DFT results

Crystal & Symmetry & Case & Method & Remark & Result & experiment \\
\hline
ZrZnAl2 & P4/mmm & on the lattice of ZrAuAl2 & r²SCAN & doubtful & mean Fermi velocity ⟨v$_F$⟩ 8.405 10⁵ m/s & - \\
PtPdPb4 & P4/mmm & - & HSE & - & computed VBM–CBM gap 0.00 eV & - \\
rock salt burnt lime & - & -3% uniaxial strain along [110] & PET-OMat-S+D3(BJ) (machine-learned potential) & - & min. optical phonon freq. at Γ (imag. as negative) 258.0 cm-1 & - \\
Zn$_2$ZrN$_2$ & P-3m1 & - & HISS & - & V/N 12.6 Å^3/atom & - \\
theta-aluminum(III) oxide & C2/m & +2% biaxial strain in the (001) plane, other dimensions held & r2SCAN+D4 & - & computed minimum vertical band gap 5.410 eV & unstrained Al2O3 (R-3c): band gap 8.8 eV \\
SrPtO$_3$ & Cmcm & - & MACE-MPA-0 (machine-learned potential) & - & V/N 12.8 Å^3/atom & - \\
foordite tin niobate & - & -1.2% uniaxial strain along [100] & HSE & - & computed VBM–CBM gap 2.49 eV & unstrained SnNb2O6 (C2/c): optical gap 2.33 eV (roughly, with about 2.45 eV in most powders from a flux, at an unstated temperature, by diffuse reflectance) \\
inverse Heusler Mn$_2$RuSn & - & -1.5% biaxial strain in the (111) plane & optB86b-vdW+SOC & - & DOS within ~0.2 eV of E$_F$ 1.237 states/eV per atom; maximum atom-resolved spin moment 3.277 Bohr magnetons; maximum on-site orbital magnetic moment (absolute value) 0.047 Bohr magnetons & - \\